Simulation summary

rhombohedral Cs₂Cu₃ZrF₁₂ (R3̄m)
functional: HSE06 hybrid DFT
V/N: 17.4 Å³/atom
lab value: volume = 16.79 Å³/atom (292 K, diffraction)

rhombohedral tin triphosphide (SnP₃) (R3̄m)
functional: optB86b-vdW
V/N: 21.0 Å³/atom
lab value: volume = 20.65 Å³/atom (diffraction)

monoclinic Tl₂VF₆ (C2/m)
functional: r2SCAN+U
remark: the magnetic order is undecided
maximum on-site magnetic moment: 0.79 Bohr magnetons
magnetization: 0.08 T
energy advantage of parallel spin alignment over the best alternative arrangement: 0.0 meV per magnetic atom

tetragonal LiAgO (I4/mmm)
functional: DFT (PBE)
ρ_calc: 5.29 g cm⁻³
energy above the convex hull of competing phases: 3 meV/atom
cohesion energy: 3.45 eV atom⁻¹

monoclinic YScNiAl₂ (C2/m)
functional: r2SCAN meta-GGA
ρ_calc: 4.15 g cm⁻³
cohesion energy: 4.50 eV atom⁻¹
DOS(EF): 0.77 per eV per atom

tetragonal V₅MoSi₂ (P4₂/nnm)
functional: DFT (PBE)
total magnetic moment per atom: 0.00 μB/atom

tetragonal CrPt₆Ge (I4̄2m)
functional: DFT (PBE)
formation energy from the elements: -0.24 eV atom⁻¹

CeMg2Si2-type BaPd₂As₂
functional: DFT (PBE)
V/N: 22.5 Å³/atom